Calculated properties

## CaFePN in P4/nmm, substitutional cadmium on the calcium site, sublattice concentration 1/8
r2SCAN meta-GGA results
unit cell dimension a: 3.642 Å
length of lattice vector c: 8.012 Å
mean dopant–neighbour distance over the 5 closest atoms: 2.504 Å
per-atom volume change ΔV/V$_0$: -0.233 %

## VPtGa in Cmcm
r2SCAN meta-GGA results
unit cell dimension a: 4.339 Å
b: 7.596 Å
length of lattice vector c: 5.380 Å

## Ru$_3$Rh$_4$Co$_7$ in P3m1, substitutional copper on the rhodium site (site 4 of 4), 8.33% Cu doping
r2SCAN meta-GGA results
unit cell dimension a: 2.623 Å
length of lattice vector c: 28.97 Å
mean dopant–neighbour distance over the 12 closest atoms: 2.621 Å
per-atom volume change ΔV/V$_0$: -0.444 %

## ZrSnS$_4$ in Pmn2$_1$, substitutional indium on the tin site, sublattice concentration 1/4
r2SCAN+rVV10 results
unit cell dimension a: 3.655 Å
b: 6.474 Å
length of lattice vector c: 11.69 Å
mean dopant–neighbour distance over the 6 closest atoms: 2.623 Å
per-atom volume change ΔV/V$_0$: -0.856 %

## Nb5Ir4Zn in P4/mmm
r2SCAN meta-GGA results
unit cell dimension a: 2.861 Å
length of lattice vector c: 19.39 Å

## Y$_2$Cr$_2$CSi$_2$ in C2/m
r2SCAN meta-GGA results
unit cell dimension a: 10.54 Å
b: 3.724 Å
length of lattice vector c: 6.974 Å
mass density: 5.222 g/cm³
average nearest-neighbor distance: 2.230 Å
conventional-cell β: 125.6 deg

## C15 NbCr2 in Fd-3m, Ru substituting for Cr, 1 in 16
r2SCAN meta-GGA results
unit cell dimension a: 6.930 Å
mean dopant–neighbour distance over the 6 closest atoms: 2.507 Å
per-atom volume change ΔV/V$_0$: 0.712 %

## Ti$_2$Zr$_2$MoC$_5$ in R3m, substitutional hafnium on the zirconium site (site 1 of 2), sublattice concentration 1/8
r2SCAN meta-GGA results
unit cell dimension a: 3.170 Å
length of lattice vector c: 38.85 Å
mean dopant–neighbour distance over the 6 closest atoms: 2.284 Å
per-atom volume change ΔV/V$_0$: -0.220 %

## α-molybdenum diboride, substitutional lutetium on the molybdenum site, 25% Lu doping
r2SCAN meta-GGA results
unit cell dimension a: 3.065 Å
length of lattice vector c: 3.368 Å
mean dopant–neighbour distance over the 12 closest atoms: 2.454 Å
per-atom volume change ΔV/V$_0$: 4.648 %

## Hf2MnFeIr2Al2 in P-4m2, Zn substituting for Mn, 1 in 4
r2SCAN meta-GGA results
unit cell dimension a: 4.407 Å
length of lattice vector c: 6.307 Å
mean dopant–neighbour distance over the 8 closest atoms: 2.727 Å
per-atom volume change ΔV/V$_0$: -0.158 %

## Sc$_3$Ir$_3$Ge$_2$Si in P31m
r2SCAN meta-GGA results
unit cell dimension a: 6.638 Å
length of lattice vector c: 3.791 Å

## Hg$_3$Se$_2$Te in Pmm2, substitutional arsenic on the tellurium site, sublattice concentration 1/4
r2SCAN meta-GGA results
unit cell dimension a: 4.413 Å
b: 13.21 Å
length of lattice vector c: 6.339 Å
mean dopant–neighbour distance over the 4 closest atoms: 2.564 Å
per-atom volume change ΔV/V$_0$: -2.146 %

## Cu3Au-type PtNi$_3$, substitutional zinc on the nickel site, sublattice concentration 1/24
r2SCAN meta-GGA results
unit cell dimension a: 3.630 Å
mean dopant–neighbour distance over the 12 closest atoms: 2.592 Å
per-atom volume change ΔV/V$_0$: 0.585 %

## Sc$_3$Ru$_2$In$_3$ in P31m
r2SCAN meta-GGA results
unit cell dimension a: 7.415 Å
length of lattice vector c: 3.314 Å

## YScPt$_2$ in P2$_1$/m
r2SCAN meta-GGA results
unit cell dimension a: 5.736 Å
b: 4.523 Å
length of lattice vector c: 6.573 Å

## Nb$_5$WC$_3$N$_3$ in P3m1, substitutional oxygen on the nitrogen site (site 2 of 3), sublattice concentration 1/12
r2SCAN meta-GGA results
unit cell dimension a: 2.978 Å
length of lattice vector c: 17.24 Å
mean dopant–neighbour distance over the 6 closest atoms: 2.264 Å
per-atom volume change ΔV/V$_0$: 0.193 %

## Ta$_4$C$_2$SbAs in P-6m2
r2SCAN meta-GGA results
unit cell dimension a: 3.349 Å
length of lattice vector c: 12.34 Å

## LuGe$_2$TaO$_8$ in I-4
HSE06 hybrid DFT results
unit cell dimension a: 4.841 Å
length of lattice vector c: 10.61 Å

## Y$_2$ZnSi in C2/m
r2SCAN meta-GGA results
unit cell dimension a: 6.865 Å
b: 6.865 Å
length of lattice vector c: 3.716 Å
mass density: 5.145 g/cm³
average nearest-neighbor distance: 3.056 Å
average bond length from Si to its 8 closest atoms: 3.057 Å

## ordered WGe$_{0.25}$Si$_{1.75}$ in P4mm, substitutional gallium on the silicon site (site 4 of 5), sublattice concentration 1/28
r2SCAN meta-GGA results
unit cell dimension a: 4.562 Å
length of lattice vector c: 7.879 Å
mean dopant–neighbour distance over the 10 closest atoms: 2.665 Å
per-atom volume change ΔV/V$_0$: 0.321 %

## CsCuBr$_3$ (cesium copper tribromide) in C222$_1$
HSE06 hybrid DFT results
unit cell dimension a: 7.866 Å
b: 12.99 Å
length of lattice vector c: 13.06 Å
measured: a = 7.666, b = 12.776, c = 12.653 Å (diffraction, on the paper's own axes)

## CsCaMnCl$_6$ in C2, substitutional oxygen on the chlorine site (site 1 of 3), sublattice concentration 1/18
r2SCAN meta-GGA results
unit cell dimension a: 6.770 Å
b: 11.27 Å
length of lattice vector c: 7.588 Å
average distance from the impurity site to its closest neighbour: 1.692 Å
per-atom volume change ΔV/V$_0$: -4.048 %

## CsSmS$_2$ in P6$_3$/mmc
DFT (PBEsol) results
unit cell dimension a: 4.152 Å
length of lattice vector c: 15.72 Å
measured: a = 4.156 Å

## BaGa$_3$Al$_4$ in P4/mmm, substitutional lanthanum on the barium site, sublattice concentration 1/4
r2SCAN meta-GGA results
unit cell dimension a: 4.576 Å
length of lattice vector c: 7.909 Å
mean dopant–neighbour distance over the 16 closest atoms: 3.454 Å
per-atom volume change ΔV/V$_0$: -1.461 %